Computed values

compound; symmetry; system; measured; method; remark; result
rhombohedral NiCu3; R-3m; (11-20) surface plane, slab thickness = 3.7 Å; -; PBEsol+DMFT; -; "largest local d moment surviving at long times in the paramagnet 0.623 Bohr magnetons; largest instantaneous d-shell magnetic moment 1.020 Bohr magnetons; quasiparticle mass enhancement 2.282"
chalcopyrite copper indium telluride; -; -; a = 6.17 Å (chalcopyrite, 300 K); HSE06; -; "unit cell dimension a 6.248 Å; lattice parameter c 12.54 Å"
orthorhombic Sc2RhGa8; Cmmm; -; -; HSE06; -; DOS near E_F (about ±0.4 eV) 0.264 states/eV per atom
tetragonal TaZn2Ga4; I4/mmm; neutral Ga self-interstitial, 28-site supercell; -; r²SCAN; -; largest host-atom relaxation distance 0.123 Å
orthorhombic zinc metastannate; Pnc2; -; -; r²SCAN; -; electron band mass 0.21 m0
monoclinic BiIn3Se6; P2_1/m; (010) surface plane, slab thickness = 6.2 Å; -; PBEsol; -; conduction band minimum below the vacuum level 4.75 eV
Zr2TiS6; P-3m1; N substituting for S (site 2 of 3), 1 in 24; -; vdW-DF2; doubtful: the moment doesn't fit the electron count, so bands are partly filled on this k-mesh; "cell spin magnetic moment 0.559 Bohr magnetons; highest spin magnetic moment among all atomic sites 0.077 Bohr magnetons"
rhombohedral ordered Rb2S0.5Se0.5; R-3m; Sr substituting for Rb (10-fold site), sublattice concentration 1/16; -; r²SCAN; doubtful: the moment doesn't fit the electron count, so bands are partly filled on this k-mesh; "theoretical widest band gap in the vicinity of the Fermi level 1.887 eV; theoretical HOMO-LUMO gap 0.000 eV"
trigonal TaFeTe2; P3m1; freestanding sheet, N = 2 layers; -; HSE06+D3(BJ); doubtful: the cells may be in different spin or electronic states, so their differences needn't come from the stated change; workfunction 4.03 eV
monoclinic Mo2Ru2CN; Pm; neutral missing Ru atom (next to 1 C and 2 N), 36-atom cell, chemical potentials of the pure elements; -; MACE-MPA-0 (machine-learned potential); -; E_form 0.89 eV
rhombohedral ordered In0.5Ga0.5AlO3; R3m; Zn substituting for In, sublattice concentration 1/4; -; r2SCAN+rVV10; -; "cell spin magnetic moment 1 Bohr magnetons; highest spin magnetic moment among all atomic sites 0.127 Bohr magnetons"
ordered Mg0.25Cd0.5Hg0.25Te; -; (11-20) slab, thickness ≈ 9 Å, S substituted for the outermost Te; -; BEEF-vdW; -; conduction band minimum below the vacuum level 4.71 eV
MgBe3Te4; P-43m; -; -; r²SCAN; -; electron band mass 0.42 m0
cubic Sc2AgGa; Fm-3m; -; -; LDA; -; DOS near E_F (about ±0.4 eV) 0.856 states/eV per atom
tetragonal LaRu2SiAs; I4mm; (100) surface plane, slab thickness = 10.5 Å; -; r²SCAN; -; DOS near E_F (about ±0.2 eV) 0.483 states/eV per atom
Ba4GeP; P4/mmm; neutral Ba vacancy, 24-atom cell; -; r²SCAN; doubtful: the average over energy may be far from the value at the Fermi level itself, and can even change the other way; DOS near E_F (about ±0.4 eV) 0.492 states/eV per atom
monoclinic ordered NaLiMg0.5Zn0.5Te2; Cm; -; -; PBE0; -; B_0 25 GPa
AlB2-type HfB2; P6/mmm; Re substituting for Hf, 1 in 8; -; TM; -; DOS near E_F (about ±0.4 eV) 0.185 states/eV per atom
AgBSe2; I-42d; (110) surface, 4.0 Å film; -; r²SCAN; -; theoretical min. direct gap 2.593 eV
trigonal Ga3BAs4; P3m1; neutral missing B atom, 32-atom cell, chemical potentials of the pure elements; -; r²SCAN; -; E_form 0.74 eV
rhombohedral FeCu2Al4; R-3m; (11-20) surface plane, slab thickness = 10.2 Å; -; r²SCAN; -; net spin moment 0.21 μ_B/atom
tetragonal AgCuIn2Se4; I-42m; S substituting for Se, sublattice concentration 1/16; -; SG4; doubtful: it includes the strain energy of another functional's geometry; energy of substitution -0.08 eV
inverse trirutile WV2O6; -; Mo substituting for W, sublattice concentration 1/4; -; r²SCAN; -; "DOS near E_F (about ±0.4 eV) 0.332 states/eV per atom; spin polarisation in the vicinity of the Fermi level 98.82 %; cell spin magnetic moment 16 Bohr magnetons; highest spin magnetic moment among all atomic sites 1.541 Bohr magnetons"
trigonal SrRhO6I; P312; neutral Rh self-interstitial, 27-site supercell; -; HSE06; -; "theoretical widest band gap in the vicinity of the Fermi level 2.077 eV; theoretical HOMO-LUMO gap 0.000 eV; cell spin magnetic moment 1 Bohr magnetons; highest spin magnetic moment among all atomic sites 0.110 Bohr magnetons"
tetragonal ordered PbS0.5Se0.5; P4/nmm; neutral missing Se atom, 32-atom cell, chemical potentials of the pure elements; -; PBEsol; -; E_form 2.06 eV
KTe; P63/mmc; (11-20) surface, 5.6 Å film; -; PET-OMat-S (machine-learned potential); -; surface formation energy 0.19 J/m^2
cubic IrCoCuAl; F-43m; (110) surface plane, slab thickness = 6.2 Å; -; HSE03; -; net spin moment 0.47 μ_B/atom
orthorhombic titanium monoselenide; Pnma; -; volume 17.56 Å³/atom (diffraction); PBEsol; -; volume 16.8 A^3/atom
trigonal LaScNi2Sn2; P-3m1; (10-10) surface plane, slab thickness = 15.3 Å; -; MS0; doubtful: it includes the strain energy of another functional's geometry; surface formation energy 1.71 J/m^2
trigonal Ir2Rh7; P-31m; (11-20) surface plane, slab thickness = 9.3 Å; -; r2SCAN+SOC; -; workfunction 4.89 eV
tetragonal Rb2PdH2; I4/mmm; (001) surface plane, slab thickness = 6.3 Å; -; PBEsol; -; ionization potential 1.95 eV
tetragonal FeCoPt4Ni4; P4mm; (110) surface plane, slab thickness = 3.8 Å; -; HSE06; doubtful: it includes the strain energy of another functional's geometry; surface formation energy 1.95 J/m^2